DFT results

formula  symmetry  system  functional  remark  theoretical electronic band gap [eV]  measured
Mg3SSe2  P3m1  -  PBE0@PBE  -  4.2  -
Ru5GeSi2  P2/m  (100) in-plane biaxial strain of -1%  DFT-PBEsol  -  0.0  -
platinum zirconium titanium sulfide (PtZrTiS6)  -  2D sheet  PW91  -  0.9  -
ordered In0.5Ga0.5N  P3m1  under 4 GPa pressure  GW (G₀W₀@PBE)  -  0.9  In0.5Ga0.5N (alloy, wurtzite, P63mc): band gap 1.75 eV (film, 295 K, optical absorption)
zirconium titanium chromium nitride (ZrTi2Cr2N5)  R3m  -  DFT (r2SCAN)  doubtful  0.0  -
ordered BaZr0.5Ti0.5O3  P4/mmm  ε_[110] = -1.6%, uniaxial  LAK  -  2.4  unstrained BaZr0.5Ti0.5O3 (alloy, Pm-3m): band gap 3.3 eV (diffuse reflectance)
ordered SnS1.5Se0.5  P3m1  -  hybrid DFT (HSE06)  -  1.5  -
Mn-Fe-Pt-Ni compound MnFePtNi  P4mm  (100) in-plane biaxial strain of +3%  DFT (LDA)  -  0.0  -
AlCuC2O6  R-3  (0001) in-plane biaxial strain of -0.75%  HSE03  -  3.1  -
cesium sodium aluminum chloride (Cs2NaAlCl6)  Fm-3m  -  hybrid DFT (HSE06)  -  5.6  -
CdPb3TeSe3  Cm  -  DFT-PBEsol  doubtful  0.0  -
orthorhombic Ti2La2O7  Cmc21  applied [010]–[100] shear of +3.6%  hybrid DFT (HSE06)  -  4.4  unstrained Ti2La2O7 (monoclinic perovskite, P21): band gap 3.8 eV
ordered Hf0.5Zr0.5STe0.5Se0.5  Pm  (001) in-plane biaxial strain of -1.2%  hybrid DFT (HSE06)  -  0.0  -
ordered W0.5Mo0.5S1.75Se0.25  Pm  (001) biaxial strain, ε∥ = -1.5%, ε⊥ = 0  rev-vdW-DF2  doubtful: the k-points may have missed a band edge, or a crossing of bands  0.8  -
Sn2NF  Pmn21  -3% strain along [100], no Poisson relaxation  GLLB-SC  -  0.5  -
hexagonal La2O2S  P-3m1  (10-10) in-plane biaxial strain of +2.4%  rSCAN  -  3.2  -
Ge3Si11  Imm2  at 6 GPa  r2SCAN+rVV10  -  0.5  -
tin lead germanide (SnPbGe2)  Pmm2  ε_[001] = +0.8%, uniaxial  DFT-PBE  -  0.0  -
cubic SrSnO3  Pm-3m  -  DFT-PBEsol  -  1.4  SrSnO3 (Pnma): band gap 3.93 eV
ordered InSe0.25S0.75  P3m1  -  PBEsol+D3(BJ)  -  0.5  -
tin calcium hafnium oxide (SnCaHf2O6)  Amm2  -  DFT (LDA)  -  3.2  -
ordered NaTa0.5Nb0.5O3  R-3  -  DFT-PBEsol  -  2.3  -
Y2GeSiO7  Cm  (010) in-plane biaxial strain of +0.5%  DFT-PBE  -  4.4  -
SiC  R-3m  +1.6% strain along [11-20], no Poisson relaxation  DFT-PBE  -  0.5  unstrained SiC (4H, P63mc): band gap 3.26 eV (below 5 K)
ordered Sn0.25Ge0.375Si0.375  P3m1  under 2 GPa pressure  MS2  -  0.0  -
Ga6SbAs5  P3m1  -  r2SCAN+D3(BJ)  -  0.0  -
Cr6CdGe  Pm-3  -0.8% biaxial strain in the (001) plane  DFT-PBEsol  -  0.0  -
Pb4SnC3Ge2  P3m1  -  DFT (r2SCAN)  -  0.0  -
iron antimonide (FeSb2)  I4/mcm  ε_[001] = +0.5%, uniaxial  DFT-PBEsol  -  0.0  unstrained FeSb2 (orthorhombic marcasite-type, Pnnm): band gap 0.03 eV (single crystal, 10 K, infrared reflectivity)
ZrSi2O6  C222  -  PBE0@PBE  -  7.5  -
ordered In0.5Ga0.25Al0.25Sb  Pmm2  -  DFT (r2SCAN)  -  0.5  -
barium titanium tin oxide (Ba2TiSnO6)  P4/mmm  -  WC  -  2.5  -